Calculations on hexagonal lutetium disilicide (LuSi₂) (P6/mmm, No. 191) with r²SCAN+rVV10 yield a width of the energy window where the principal components of Re ε differ in sign of 0.00 eV, a C*ab of 3, a CIE 1976 lightness (L*) of 87, a CIE a* of 0.00, a CIELAB b* of 3 and a minimum plasma energy over polarizations of 5.87 eV.
Calculations on orthorhombic NaTi₂Ni₃Sb₃ (Imm2, No. 44) with r2SCAN yield a net spin moment of 0.00 μ_B/atom.
With r2SCAN, we obtain for cubic ScCo₂Al (Fm3̄m, No. 225) a redness minus yellowness (a* − b*) of -1.
With r²SCAN+rVV10, for the best-conducting or the mean polarisation, we obtain for tetragonal Mg₅CdAs (P4/mmm, No. 123) an energy of the first plasmon for the polarisation of highest conductivity or averaged over polarisations of 12.17 eV.
With r2SCAN, we obtain for MnFe2B4 (Immm) a net spin moment of 0.00 μ_B/atom.
Calculations on Ni3In2Sb (P-6m2) with PBEsol yield a ρph(300 K) along the most conductive axis of 4.67 micro-ohm cm, an electrical resistivity anisotropy ratio (max/min) of 5.23 and a resistivity of a square wire of width 8 nm at 300 K of 10.0 micro-ohm cm.
With HSE06, we obtain for tetragonal Pb₂ThO₄ (I4/mmm, No. 139) a net spin moment of 0.00 μ_B/atom.
With r2SCAN, we obtain for LuPt2Zn (Fm-3m) a mass density of 15.29 g/cm3, a cohesive energy of 5.20 eV/atom and a N(EF) of 0.443 per eV per atom.
Measurements on MoB (I41/amd) find a volume of 10.23 Å³/atom (diffraction). Calculations on beta-molybdenum monoboride (Cmcm, No. 63) with r2SCAN yield a cell volume per atom of 10.3 Å3/atom.
Measurements on HfPdSi (Pnma) find a volume of 16.05 Å³/atom (diffraction). Calculations on orthorhombic HfPdSi (Pnma, No. 62) with r2SCAN yield a cell volume per atom of 16.0 Å3/atom.
With r²SCAN with independent particles and HSE06's gap, where absorption reaches 1 per μm, we obtain for Na4Sn4(C2O4)3F6 (P-1) an absorption onset (α = 1 μm⁻¹) of 3.51 eV.
With r2SCAN, we obtain for cubic Zn₄TeS₃ (P4̄3m, No. 215) a ΔHf of -0.82 eV/atom.
Calculations on tetragonal ScCuSi (P4/nmm, No. 129) with r2SCAN yield a net spin moment of 0.00 μ_B/atom.
With BSE on r²SCAN, we obtain for rhombohedral (NF₃)(CF₄) (R3m, No. 160) a N K-edge XLD of 12.026 Mb and an energy of the first N K-edge peak below the conduction band minimum (BSE) of 9.8 eV.
Measurements on NbSbO4 (Pna21) find a band gap of 3.12 eV (powder). With r2SCAN, we obtain for stibiocolumbite (NbSbO₄) a theoretical direct gap Eg^dir of 3.10 eV.
Calculations on cubic CePtSn (F4̄3m, No. 216) with r2SCAN yield a net spin moment of 0.00 μ_B/atom.
Calculations on orthorhombic Bi₂S₂IBr (Pmc2₁, No. 26) with rev-vdW-DF2 yield a ΔHf of -0.52 eV/atom.
Calculations on KNa7Be4I16 (P-1) with r²SCAN+rVV10 yield a dn_avg/dP of 42.52 10⁻³ per GPa, a maximum stress-optic constant C of 15.2 per TPa, a maximum M2 (longitudinal acoustic mode) of 54.26 10⁻¹⁵ s³/kg and a highest value of the Brillouin figure n⁷p²/(ρv) of 334.4 10⁻⁹ m² s/kg.
Calculations on AgAsS2 (Cc) with r2SCAN yield a net spin moment of 0.00 μ_B/atom.
With PET-OMAD, anharmonic (SCPH), static frequency at 300 K (on a structure that the potential relaxed and DFT didn't), we obtain for tetragonal Ag₂SrSiTe₄ (I4̄2m, No. 121) (temperature: 300) a static frequency of the lowest-lying zone-centre optic mode at 300 K by SCPH with a machine-learning interatomic potential of -21 cm^-1.
Calculations on orthorhombic HfGa₂ (Imma, No. 74) with r2SCAN yield a net spin moment of 0.00 μ_B/atom.
Calculations on KNa2PO4 (Pmn21) with r²SCAN+rVV10 yield a net spin moment of 0.00 μ_B/atom.
With r²SCAN+rVV10, we obtain for cubic Ca₃BiBr₃ (Pm3̄m, No. 221) a hole effective mass in the heaviest direction of 0.47 mₑ, a vertical energy spacing from the valence band edge to the next band below of 0.00 eV, a minimum interband spacing to the next-higher band over near-edge electron states of 0.00 eV, a minimum splitting between the top two valence bands near the VBM of 0.00 eV, an average effective mass of the heavier carrier of 0.53 mₑ and a heavier-to-lighter carrier mean effective mass ratio of 1.13.
With r2SCAN, we obtain for trigonal Li₈AlN (P3m1, No. 156) (wavelength: 800, thickness: 10) a CIELAB b* of 5, a C*ab of 6, a solar absorptivity of a planar surface of 7 %, a light transmittance τv of a layer of thickness 10 nm under daylight illumination of 82 %, a width of the energy window where the principal components of Re ε differ in sign of 0.00 eV and a difference in reflectivity between polarization directions at a wavelength of 800 nm of 1 points.
With r2SCAN, we obtain for cubic YScSn₆ (Fm3̄m, No. 225) a net spin moment of 0.00 μ_B/atom.
Calculations on tetragonal KIn(OH)₄ (I4̄, No. 82) with r²SCAN, of the electrons alone, at long wavelengths yield a RI of 1.500 and a birefringence δ of 0.016.
With r²SCAN+rVV10, we obtain for trigonal La₂SbCl₂ (P3̄m1, No. 164) a mass density of 5.18 g/cm3, an E_hull (compound itself excluded from the hull) of 39 meV atom⁻¹, a cohesive energy of 4.92 eV/atom and a N(EF) of 0.53 per eV per atom.
Calculations on cubic Y₃GeC (Pm3̄m, No. 221) with r²SCAN, for the best-conducting or the mean polarisation (remark: above a zero of ε1 at 0.66 eV that is too damped to count) yield an energy of the first plasmon for the polarisation of highest conductivity or averaged over polarisations of 10.47 eV.
Calculations on rhombohedral scandium iodide (ScI₃) (R3̄, No. 148) with a calculation of effective masses (r²SCAN on HSE06+D3's structure, without spin-orbit coupling) yield an average effective mass of holes of 0.90 mₑ, a m*_DOS,e of 6.33 mₑ, a lightest principal electron mass of 1.63 mₑ, an electron effective mass in the heaviest direction of 6.36 mₑ, a splitting between the lowest and next conduction bands at the conduction band minimum of 0.14 eV and a density of states effective mass of holes mdh of 1.55 mₑ.
With r2SCAN, we obtain for rhombohedral Ag₂GeWO₆ (R3, No. 146) a net spin moment of 0.00 μ_B/atom.
With r²SCAN, of the electrons alone, at long wavelengths, we obtain for tetragonal NaLiCl₂ (P4/mmm, No. 123) a RI of 1.605 and a birefringence δ of 0.000.
With HSE06, we obtain for InAl(BO3)2 (R-3) an optical permittivity ε_opt of 3.19, a min. optical phonon freq. (Γ point) of 199 cm^-1 and a highest Γ-point phonon frequency including LO–TO splitting of 1443 cm^-1.